Simulation summary

Within SCAN+rVV10, VNi7 [Fm-3m] (remark: doubtful: it includes the strain energy of another functional's geometry) is found to have a formation energy from the elements of 0.0 eV per atom. Measurements on Fe (Im-3m) find a saturation moment per atom of 2.22 μB (from saturation magnetisation). bcc Fe [Im-3m] (parallel (FM) spin order) was studied in r2SCAN, where its magnetic moment per atom equals 2.6 μ_B/atom. TeF6 [Im-3m] (at a pressure of 6 GPa) was studied in r2SCAN+D3(BJ) (remark: without LO-TO splitting), where its highest optical phonon frequency at Γ equals 765 1/cm. Within MACE-MPA-0 (machine-learned potential), BaYPdNiO5 [P4mm] (at a pressure of 5 GPa) is found to have an atomic volume of 13 Å3/atom. Within OFR2, Ti3CoPt2Si3 [P3m1] (remark: doubtful: it includes the strain energy of another functional's geometry) is found to have a formation energy from the elements of -0.5 eV per atom. CoNiGe2 [P21/m] was studied in PBEsol, where its atomic volume equals 13 Å3/atom. ZnV2Se4 [C2/m] was studied in r2SCAN, where its shortest Se–neighbor distance in the first coordination shell equals 2.446 Å and its maximum distance from Se to its first-shell neighbors equals 2.770 Å. Within HSE06, Nb2WTa5 [Imm2] (remark: doubtful: it includes the strain energy of another functional's geometry) is found to have a formation energy from the elements of 0.0 eV per atom. Within LDA, Hf2TiSiC4 [P3m1] (P3m1 order with 30% unlike pairs) (remark: doubtful: it includes the strain energy of another functional's geometry) is found to have a formation energy from the elements of -0.2 eV per atom. LiZn2GaS4 [I-42m] ((100) biaxial strain, ε = -1.6%) was studied in PBEsol, where its atomic volume equals 19 Å3/atom. Experimentally, InS (Pnnm) has a volume of 23.29 Å³/atom (diffraction). Within r2SCAN, InS [I4/mmm] is found to have an atomic volume of 22 Å3/atom. Ti2Mo2C3N [R-3m] was studied in vdW-DF2, where its calculated band gap equals 0.0 eV.